Computed values

Task: estimate the SCAN result for K₂Si₂O₅ (Cc, #9).
Answer: lattice constant a 16.341 Å, unit-cell parameter b 11.231 Å, unit cell dimension c 9.917 Å and interaxial angle β 116.10 deg

Q: What does r²SCANh give for hexagonal CrH (P6₃/mmc, #194)?
A: The lattice constant a is 2.906 Å and the unit cell dimension c is 4.674 Å.
When it is measured, a = 2.727 Å (hcp).

Task: estimate the vdW-DF-cx result for AuBe5-type ZrNi₅ (F4̄3m, #216).
Answer: lattice constant a 6.623 Å
Experimentally, it has a = 6.708 Å (powder, X-ray diffraction).

Task: estimate the vdW-DF3-opt2 result for Be₂SiO₄ (R3̄, #148).
Answer: lattice constant a 12.517 Å and unit cell dimension c 8.280 Å
Experiment gives it a = 12.472, c = 8.252 Å (phenacite).